{"formula": "orthorhombic LiSn3O4", "sg": "Cmmm", "case": "P = 20 GPa", "xc": "revTPSS", "remark": "doubtful: it relaxed to a cell whose proportions differ from the given one's by over 8%", "D(E) averaged from about 0.2 eV below to about 0.2 eV above E_F [states/eV per atom]": 0.267}
{"formula": "trigonal TiSiC2", "sg": "P3m1", "case": "(0001)-plane biaxial strain: -1%", "xc": "LDA", "mean atomic volume [Å3/atom]": 11.2}
{"formula": "tetragonal Cr2CoPd", "sg": "P4/mmm", "xc": "PW91", "remark": "doubtful", "D(E) averaged from about 0.2 eV below to about 0.2 eV above E_F [states/eV per atom]": 1.209, "average v_F [10⁵ m/s]": 2.339}
{"formula": "HfMn3Fe3Ge6", "sg": "P2", "case": "-1% uniaxial strain along [100]", "xc": "PET-OMat-S (machine-learned potential)", "mean atomic volume [Å3/atom]": 13.9}
{"formula": "tetragonal NaLaMn2O6", "sg": "P4/mmm", "xc": "MACE-MPA-0 (machine-learned potential)", "remark": "not the ground state; without LO-TO splitting", "ω_max(Γ) [cm-1]": 520}
{"formula": "tetragonal TiWCoAl5", "sg": "P4/mmm", "xc": "SevenNet-l3i5 (machine-learned potential)", "wavenumber of the lowest-lying optical phonon at the Brillouin zone centre (negative if imaginary) [cm-1]": 23.37}
{"formula": "tetragonal SrCaTiSnO6", "sg": "I-4", "case": "(100)-plane biaxial strain: -0.5%", "xc": "PBE", "c-axis length [Å]": 8.029, "crystallographic density D_x [g/cm^3]": 5.191, "mean nearest-neighbour distance [Å]": 2.089, "distance from strontium to the closest atom in its first coordination shell [Å]": 2.591, "maximum distance from Sr to its first-shell neighbors [Å]": 3.089, "out-of-plane strain ε_⊥ for the (100) orientation [%]": 0.395}
{"formula": "BaCaTi2O6", "sg": "P4/mmm", "case": "+0.8% uniaxial strain along [110]", "xc": "r2SCAN", "average strain perpendicular to the loading direction [%]": -0.185}
{"formula": "rhombohedral PbSn", "sg": "R-3m", "case": "(10-10)-plane biaxial strain: -1.5%", "xc": "PW91", "D(E) averaged from about 0.2 eV below to about 0.2 eV above E_F [states/eV per atom]": 0.538, "average v_F [10⁵ m/s]": 12.74}
{"formula": "trigonal In2AlP2As", "sg": "P3m1", "case": "(0001)-plane biaxial strain: +3%", "xc": "HSE06@PBE", "calculated smallest direct gap [eV]": 1.053}
{"formula": "monoclinic GaAlN2", "sg": "C2/m", "xc": "r2SCAN", "formation energy per atom [eV atom⁻¹]": -0.79}
{"formula": "orthorhombic SrHg2Si2", "sg": "Imm2", "case": "+2.4% (001) biaxial strain, out-of-plane dimension fixed", "xc": "PBE", "D(E) averaged from about 0.2 eV below to about 0.2 eV above E_F [states/eV per atom]": 0.340, "E_strained − E_unstrained [meV atom⁻¹]": 8.423, "mean in-plane stress (negative in compression) [GPa]": 2.221}
{"formula": "monoclinic Mo4S3Se3Te2", "sg": "Pm", "xc": "LDA", "remark": "doubtful", "electron effective mass m* [m₀]": 0.54}
{"formula": "Mg3Pb5S7Se", "sg": "R3m", "case": "-0.8% biaxial strain in the (0001) plane", "xc": "PBE0", "calculated bandgap [eV]": 0.84}
{"formula": "ScAl3O6", "sg": "Cm", "xc": "MACE-MPA-0 (machine-learned potential)", "remark": "without LO-TO splitting", "ω_max(Γ) [cm-1]": 792}
{"formula": "alpha-MnTe", "case": "-3% (0001) biaxial strain, out-of-plane dimension fixed", "xc": "HSE06", "magnetization M [μB per atom]": 0.00}
{"formula": "ZrTi3N4", "sg": "R-3m", "case": "-1.6% biaxial strain in the (0001) plane", "xc": "PBEsol", "cell parameter a [Å]": 2.990, "c-axis length [Å]": 30.17, "crystallographic density D_x [g/cm^3]": 6.201, "mean nearest-neighbour distance [Å]": 2.116, "distance from zirconium to the closest atom in its first coordination shell [Å]": 2.237, "maximum distance from Zr to its first-shell neighbors [Å]": 2.237}
{"formula": "Ge2ZrTiO6", "sg": "P4/mmm", "xc": "PBEsol", "electron effective mass m* [m₀]": 0.26}
{"formula": "tetragonal Rb3PtO2", "sg": "P42/mnm", "xc": "PBEsol", "calculated bandgap [eV]": 0.00}
{"formula": "rhombohedral MgSnN2", "sg": "R3m", "xc": "MACE-MPA-0 (machine-learned potential)", "G_H [GPa]": 56.62, "Hill-averaged Young's modulus [GPa]": 148.2, "single-crystal elastic constant C11 [GPa]": 219.8, "single-crystal elastic constant C12 [GPa]": 91.63, "single-crystal elastic constant C13 [GPa]": 70.16, "single-crystal elastic constant C33 [GPa]": 258.3}
{"formula": "tetragonal Hf4CN2", "sg": "I-4m2", "case": "-2.25% strain along the [110] axis, no transverse cell relaxation", "xc": "r2SCAN", "D(E) averaged from about 0.2 eV below to about 0.2 eV above E_F [states/eV per atom]": 0.512, "E_strained − E_unstrained [meV atom⁻¹]": 8.107, "uniaxial tensile stress (negative in compression) [GPa]": -8.814}
{"formula": "rock-salt AlN", "case": "(001)-plane biaxial strain: -2%", "xc": "PBEsol", "wavenumber of the lowest-lying optical phonon at the Brillouin zone centre (negative if imaginary) [cm-1]": 411.9}
{"formula": "monoclinic Al4PAs3", "sg": "Cm", "case": "(001)-plane biaxial strain: -1.5%", "xc": "GFN1-xTB (tight binding)", "E_strained − E_unstrained [meV atom⁻¹]": 3.402, "mean in-plane stress (negative in compression) [GPa]": -1.709}
{"formula": "hexagonal YTiO3", "sg": "P63/mmc", "xc": "MACE-MPA-0 (machine-learned potential)", "mean atomic volume [Å3/atom]": 12.9, "experiment": "YTiO3 (Pnma): volume 11.55 Å³/atom (293 K, diffraction)"}
{"formula": "hexagonal MnNiP", "sg": "P-62m", "case": "(11-20)-plane biaxial strain: +1.6%", "xc": "PBEsol", "D(E) averaged from about 0.2 eV below to about 0.2 eV above E_F [states/eV per atom]": 0.596, "spin polarisation near the Fermi level [%]": -60.12, "largest atomic spin magnetic moment [Bohr magnetons]": 2.361, "E_strained − E_unstrained [meV atom⁻¹]": 5.245, "mean in-plane stress (negative in compression) [GPa]": 4.983}
{"formula": "4H-SiC", "sg": "P63mc", "case": "+4.5% biaxial strain in the (0001) plane", "xc": "TASK", "calculated bandgap [eV]": 2.60, "experiment": "unstrained SiC (4H polytype, P63mc): band gap 3.26 eV"}
{"formula": "AlB2-type TiB2", "sg": "P6/mmm", "case": "-3% (11-20) biaxial strain, out-of-plane dimension fixed", "xc": "RPBE", "D(E) averaged from about 0.2 eV below to about 0.2 eV above E_F [states/eV per atom]": 0.118, "E_strained − E_unstrained [meV atom⁻¹]": 33.29, "mean in-plane stress (negative in compression) [GPa]": -21.79}
{"formula": "hexagonal ScN", "sg": "P63/mmc", "xc": "MACE-MPA-0+D3(BJ) (machine-learned potential)", "bulk modulus K [GPa]": 177, "experiment": "ScN (Fm-3m): bulk modulus 221 GPa (powder, synchrotron XRD in a diamond anvil cell to 53.9 GPa)"}
{"formula": "orthorhombic Hf2ZrTaO8", "sg": "Amm2", "xc": "MACE-MPA-0 (machine-learned potential)", "remark": "without LO-TO splitting", "ω_max(Γ) [cm-1]": 652}
{"formula": "rhombohedral Al2S3", "sg": "R-3c", "case": "(0001)-plane biaxial strain: +1%", "xc": "PBE", "wavenumber of the lowest-lying optical phonon at the Brillouin zone centre (negative if imaginary) [cm-1]": 162.6}
{"formula": "monoclinic Cd6S3Se2Te", "sg": "Cm", "case": "uniaxial strain ε = -0.5% along [001]", "xc": "HSE06@PBE", "calculated smallest direct gap [eV]": 1.304}
{"formula": "full-Heusler NiRh2Sn", "xc": "rSCAN", "formation energy per atom [eV atom⁻¹]": -0.26}